Simulation summary

r²SCAN predicts that Pt₅SnPb (space group P4/mmm) has a N(E) within ~0.2 eV of EF of 0.263 states/eV per atom. LDA predicts that tetragonal SnO (-1.5% biaxial strain parallel to (001)) has a N(E) within ~0.2 eV of EF of 0.053 states/eV per atom, an E_strained − E_unstrained of 4.143 meV atom⁻¹ and an average in-plane stress (tensile positive) of -2.677 GPa. r²SCAN predicts that TlIn3SbBi3 (space group Amm2) has a N(E) within ~0.2 eV of EF of 0.302 states/eV per atom. GGA-PBE predicts that RuNi2 (space group Amm2) has a N(E) within ~0.2 eV of EF of 1.479 states/eV per atom. LAK predicts that PbGe9 (space group Imm2) (-4.5% uniaxial strain along [100]) has a N(E) within ~0.2 eV of EF of 0.062 states/eV per atom. LDA (VWN) predicts that bcc Co has a N(E) within ~0.2 eV of EF of 1.579 states/eV per atom, an average Fermi velocity of 2.966 10⁵ m/s, a spin polarization around the Fermi energy of -80.92 % and a maximum atom-resolved spin moment of 1.730 Bohr magnetons. In the lab, Co (Im-3m) shows an ordered moment of 1.7 μB (film, for Co). WC predicts that Ta₃WHfC₅ (space group Imm2) (with the lattice vectors of Ta₃WVC₅) has a N(E) within ~0.2 eV of EF of 0.311 states/eV per atom. MS2 gives L12 PdCu3 (space group Pm-3m) a N(E) within ~0.2 eV of EF of 0.378 states/eV per atom. LDA predicts that SnGe (space group I4̄m2) has a N(E) within ~0.2 eV of EF of 0.461 states/eV per atom. r2SCAN+rVV10 gives HfZrNb₃CN₄ (space group Imm2) a N(E) within ~0.2 eV of EF of 0.397 states/eV per atom. TPSS gives Mn2Fe4CdSn (space group R-3m) a N(E) within ~0.2 eV of EF of 1.189 states/eV per atom, a spin polarization around the Fermi energy of -42.65 % and a maximum atom-resolved spin moment of 2.649 Bohr magnetons. LDA+SOC gives WTaSTe₃ (space group P3m1) (at 6 GPa) a N(E) within ~0.2 eV of EF of 0.665 states/eV per atom.